Computed values

PBEsol predicts that AsFe2I (P-6m2, No. 187) has a net moment of 0.96 μB per atom. LDA predicts that Na4AsBr (I4/mmm) (-1% biaxial strain in the (001) plane) has an energy relative to the unstrained cell of 0.868 meV/atom and a mean in-plane stress, positive in tension of -0.498 GPa. LDA gives Ca2CdSb (calcium cadmium antimonide) (Amm2, No. 38) (same cell size and shape as Ca2GaSb) a computed band gap of 0.00 eV. LDA gives FeCoNi intermetallic (P3m1, No. 156) ((0001) in-plane biaxial strain of +1.5%, no out-of-plane cell relaxation) a density of states within about 0.2 eV of the Fermi level of 1.304 states/eV per atom, a mean Fermi velocity of 2.312 10⁵ m/s, a spin polarisation near the Fermi level of -71.82 % and a largest spin moment on one atom of 2.527 μB. rigid-ion Morse (force field) predicts that rutile GeO2 (P42/mnm) (+0.5% biaxial strain in the (001) plane) has an energy relative to the unstrained cell of 0.721 meV/atom and a mean in-plane stress, positive in tension of 2.428 GPa. r2SCAN predicts that L10 PdPt has a density of states within about 0.2 eV of the Fermi level of 1.750 states/eV per atom, a mean Fermi velocity of 3.458 10⁵ m/s, a shear modulus (Hill average) of 58.56 GPa, a Young's modulus (Hill average) of 162.0 GPa, an elastic constant C11 of 337.5 GPa and an elastic constant C12 of 159.6 GPa. PBE+D3(BJ) predicts that ZrPtS4 (C2/m) (-0.75% biaxial strain in the (100) plane) has a longest distance from S to its first shell of neighbours of 2.560 Å and a strain normal to the (100) plane of 0.568 %. r2SCAN predicts that BaHfO9Si3 (P-6c2, No. 188) has a mean electron mass of 0.61 electron masses. r2SCAN predicts that YNbO4 (yttrium niobate) (Cmmm, No. 65) has a computed smallest direct gap of 2.882 eV. In the lab, YNbO4 (monoclinic fergusonite, C2/c) shows a band gap of 4.55 eV (powder, UV-vis diffuse reflectance). r2SCAN gives gamma'-MoC (P63/mmc) a volume of 10.4 Å³ per atom. r2SCAN+rVV10 gives 3R-MoSe2 (R3m) a hole mass (harmonic mean over directions) of 0.910 m_e. In the lab, MoSe2 (phase not stated) shows a hole mass of 0.75 m_e (monolayer, spin-resolved, heavier of two spin-split valence bands). PET-OMat-S (machine-learned potential) gives CuRu3Al2 intermetallic (P-3m1, No. 164) an energy of formation of -0.27 eV per atom. revPBE predicts that Ge2Si2Ti3Zr (Pm, No. 6) has an energy of formation of -0.67 eV per atom. PET-MAD-S 1.6 (machine-learned potential) predicts that Sc2TaBiN4 (scandium tantalum bismuth nitride) (P-6m2, No. 187) (remark: without LO-TO splitting) has a top optical phonon of 666 cm⁻¹. PBE gives Tl2LiInCl6 (thallium lithium indium chloride) (P-3m1, No. 164) (uniaxial [0001] strain of -1%) an energy relative to the unstrained cell of 0.338 meV/atom and a uniaxial stress, positive in tension of -0.259 GPa. PET-MAD-S 1.6 (machine-learned potential) gives CsCl-type RuTi a bulk modulus of 167 GPa. PBE0@PBE predicts that Br5Cl3Zr2 (P1, No. 1) (+2.4% (010) biaxial strain) has a computed smallest direct gap of 5.088 eV. PBEsol predicts that CdSnO3 (C2/m) has an energy of formation of -1.42 eV per atom. PET-MAD-S 1.6 (machine-learned potential) gives AlSb (aluminum antimonide) (+1% (001) biaxial strain) a volume of 29.8 Å³ per atom. In experiments on unstrained AlSb (F-43m), the volume is 28.86 Å³/atom (diffraction). SCAN gives pyrite-type CdSe2 a computed smallest direct gap of 1.235 eV. PBEsol predicts that NbMoRuCo intermetallic (Pmmm, No. 47) (-0.5% (100) biaxial strain) has a density of states within about 0.2 eV of the Fermi level of 1.091 states/eV per atom, a mean Fermi velocity of 4.453 10⁵ m/s, an energy relative to the unstrained cell of 0.635 meV/atom and a mean in-plane stress, positive in tension of -1.296 GPa. HSE06 gives CSi2O6 (C222) a computed band gap of 7.92 eV. r2SCAN predicts that CoB (cobalt monoboride) (Pnma, No. 62) (under 20 GPa) has a melting point of 2281 K. In experiments on CoB (Pnma) at ambient pressure, the melting point is 1733 K. PBE predicts that Fe2Pt3Co3 intermetallic (P-4m2, No. 115) has an energy of formation of -0.13 eV per atom. r2SCAN gives Al2As5In4Sb (Cm, No. 8) (-2% (100) biaxial strain) a longest distance from As to its first shell of neighbours of 2.659 Å and a strain normal to the (100) plane of 1.393 %. PBE predicts that Ga2AlPAs2 (I-4m2) has a mean electron mass of 0.07 electron masses. SevenNet-0 (machine-learned potential) gives Co3Sn2Se2 (cobalt tin selenide) (R-3m, No. 166) a volume of 16.9 Å³ per atom. r2SCAN+rVV10 gives Nb5Si3 (pentaniobium trisilicide) (I4/mcm, No. 140) a density of states within about 0.4 eV of the Fermi level of 0.385 states/eV per atom. PBE predicts that Y3LuO6 (yttrium lutetium oxide) (R3, No. 146) has an energy of formation of -3.53 eV per atom. LDA gives ZrPdSe4 (zirconium palladium selenide) (P2/m, No. 10) (uniaxial [001] strain of -2.4%) a volume of 21.1 Å³ per atom. PET-OMat-S (machine-learned potential) predicts that Ge2Se3Sn (Immm, No. 71) has a volume of 24.4 Å³ per atom. r2SCAN+rVV10 predicts that Fe2SSe (P4/nmm, No. 129) (-3% (001) biaxial strain) (remark: doubtful) has a density of states within about 0.2 eV of the Fermi level of 0.689 states/eV per atom.